PBEsol gives Mg₃Cu₆AlGa₂ [C2/m] a theoretical E_gap of 0.00 eV.
PBEsol predicts that Nb₂Os [P3̄m1] has a theoretical E_gap of 0.00 eV.
DD-PBE0 predicts that GaAl₃BP₅ [R3m] (+2% biaxial strain in the (0001) plane) has a theoretical E_gap of 1.44 eV.
WC predicts that W₂B (ditungsten boride) [I4/mcm] (-0.75% biaxial strain in the (110) plane) has a theoretical E_gap of 0.00 eV. When unstrained W2B (I4/mcm) is measured, the band gap is 0 eV (a metal, no gap).
HSE06 gives CsMgCuSe₂ [Cmme] a theoretical E_gap of 3.38 eV.
HSEsol predicts that TaBS [R3̄m] (on the lattice of TaBSe) has a theoretical E_gap of 0.00 eV.
r2SCAN+D3(BJ) predicts that SeOF₂ (seleninyl fluoride) [Pca2₁] (at 2 GPa) has a theoretical E_gap of 4.30 eV.
r2SCAN+rVV10 predicts that TiPt3 [I4/mmm] has a theoretical E_gap of 0.00 eV.
RS-DDH+SOC predicts that AlGaS₂Te [Cc] has a theoretical E_gap of 3.18 eV.
HSE06 gives Sc₂IrAg [Fm3̄m] a theoretical E_gap of 0.00 eV.
DSH predicts that ordered Si₀.₅Sn₀.₅ [P6₃mc] has a theoretical E_gap of 0.91 eV.
PBEsol gives W₅Mo₄ [C2/m] a theoretical E_gap of 0.00 eV.
r2SCAN0 predicts that InS [Pnnm] has a theoretical E_gap of 3.08 eV. Measurements on it find a band gap of 1.9 eV (single crystal, 300 K, optical measurements).
HSEsol+SOC predicts that Sc₃Zn₂Ga [P3̄m1] (-1.6% biaxial strain in the (0001) plane) has a theoretical E_gap of 0.00 eV.
B1WC predicts that Se (selenium) [Cmcm] has a theoretical E_gap of 1.59 eV. In the lab, Se (grey (trigonal), P3121) shows a band gap of 1.8 eV.
HSE06 gives RbK₂TeF [P4/mmm] a theoretical E_gap of 3.06 eV.
HSE06 gives Be2Hg4TeSe5 [Cm] (-3% biaxial strain in the (001) plane) a theoretical E_gap of 0.99 eV.
HSE06 predicts that MnVSe₄ [P2/m] has a theoretical E_gap of 0.00 eV.
WC gives Zn₂Si [R3̄m] a theoretical E_gap of 0.00 eV.
HSE06 predicts that HfZrRh₂As₂ [P4̄m2] has a theoretical E_gap of 1.54 eV.
SCAN+rVV10 gives Mg₂SiGeO₆ [C2/m] a theoretical E_gap of 4.48 eV.
r2SCAN+D3(BJ) predicts that laitakarite (Bi₄Se₃) (-4.5% uniaxial strain along [1-100]) has a theoretical E_gap of 0.00 eV.
HSEsol gives ordered Mg₀.₅Hg₀.₅Te [P3m1] (at 2 GPa) a theoretical E_gap of 1.05 eV.
r2SCAN0 predicts that CsNO₃ (cesium nitrate) [Pmmn] (-1% biaxial strain in the (100) plane) has a theoretical E_gap of 6.35 eV.
HSE06 predicts that BaSrHf₂O₆ [R3] has a theoretical E_gap of 6.05 eV.
r2SCAN gives NbPdGe [P6₃mc] (on the lattice of HfPdGe) a theoretical E_gap of 0.00 eV.
PBE0 predicts that Sr₃SeTe₂ [P3̄m1] has a theoretical E_gap of 3.21 eV.
PBEsol gives Cd₅SSe₂Te₂ [R3m] a theoretical E_gap of 0.00 eV.
MN12-SX predicts that SrO₂ (strontium peroxide) [Pna2₁] has a theoretical E_gap of 5.82 eV.
DD-r2SCANH predicts that MgZnSc4O8 [R3m] (on the lattice of MgZnGa4O8) has a theoretical E_gap of 6.84 eV.
HSE06 gives PdPtAgAl [I4/mmm] (on the lattice of PdPtAgGa) a theoretical E_gap of 0.00 eV.
PBEsol gives O3-NaCoO2 [R-3m] (-2% biaxial strain in the (0001) plane) (remark: doubtful) a theoretical E_gap of 1.02 eV.